DFT results

With r2SCAN meta-GGA, we obtain for LaVZn2 (space group P4/mmm) (on the lattice of LaMnZn2) (remark: doubtful) a density of states within about 0.2 eV of the Fermi level of 0.823 states/eV per atom. Calculations on LiCuVO4 (space group Imma) (-3% biaxial strain in the (010) plane) with DFT (PBEsol) (remark: doubtful) yield a mean in-plane stress, positive in tension of -6.363 GPa. With rev-vdW-DF2, we obtain for SnMgS2 (space group P4mm) a lattice constant a of 4.911 Å, a density of 3.491 g/cm³, a mean distance to the nearest neighbour of 2.553 Å, a shortest distance from Mg to its first shell of neighbours of 2.474 Å and a longest distance from Mg to its first shell of neighbours of 2.474 Å. Calculations on cubic double perovskite Ba$_{2}$CaOsO$_{6}$ (biaxially strained by +2.25% in the (111) plane) with revPBE yield a volume of 15.8 Å³/atom. In experiments on unstrained Ba2CaOsO6 (Fm-3m), the volume is 14.60 Å³/atom (diffraction). Calculations on Na2InCrO4 (space group C2/m) (-1.5% biaxial strain in the (001) plane) with DFT (PBE) yield a largest spin moment on one atom of 2.836 μB, an energy relative to the unstrained cell of 4.069 meV/atom and a mean in-plane stress, positive in tension of -3.534 GPa. Calculations on FeB-type TiSi (uniaxial strain ∥ [010]: +0.5%) with PET-OMat-S (machine-learned potential) yield an energy relative to the unstrained cell of 0.203 meV/atom and a uniaxial stress, positive in tension of 0.923 GPa. Calculations on Rb4SnS4 (space group P-43m) with DFT (PBE) yield a density of 3.069 g/cm³, a mean distance to the nearest neighbour of 2.856 Å, a lattice constant a of 6.830 Å and a mean distance from the Rb site to its 7 nearest neighbours of 3.483 Å. Calculations on WTa$_{3}$ (space group P4/mmm) with DFT (PBEsol) (remark: doubtful) yield a mean Fermi velocity of 5.908 10⁵ m/s. With DFT (PBE), we obtain for NaCuSnN$_{2}$ (space group P$\bar{4}$m2) (remark: doubtful) a lowest optical phonon at the zone centre (negative if imaginary) of -129.1 cm⁻¹. Calculations on KSnF3 (space group Pm-3m) with DFT (PBE) (remark: doubtful) yield a mean electron effective mass of 0.39 m_e. With HSE06@PBE, we obtain for Al$_{3}$Ta$_{3}$N$_{8}$ (space group Pm) (biaxially strained by -1.5% in the (001) plane) a computed band gap of 3.09 eV. With DFT (PBEsol), we obtain for LuNi$_{5}$ (space group P6/mmm) (biaxially strained by +1.2% in the (11$\bar{2}$0) plane) a strain normal to the (11-20) plane of -0.949 %. Calculations on HfZrTiN3 (space group P-3m1) (P-3m1 order with 33% unlike pairs) with MACE-MPA-0 (machine-learned potential) yield a transverse speed of sound in a polycrystal of 3.904 km/s and an elastic Debye temperature of 579.0 K. With PBE+D3(BJ), we obtain for AgTe (space group F$\bar{4}$3m) a volume of 30.9 Å³/atom. Experiment gives AgTe (Pnma) a volume of 25.74 Å³/atom (diffraction). Calculations on Hf3GeO8 (space group Cmmm) with r2SCAN meta-GGA (remark: doubtful) yield a mean electron effective mass of 0.77 m_e. With r2SCAN meta-GGA, we obtain for cubic Laves phase YAl$_{2}$ a volume of 20.2 Å³/atom.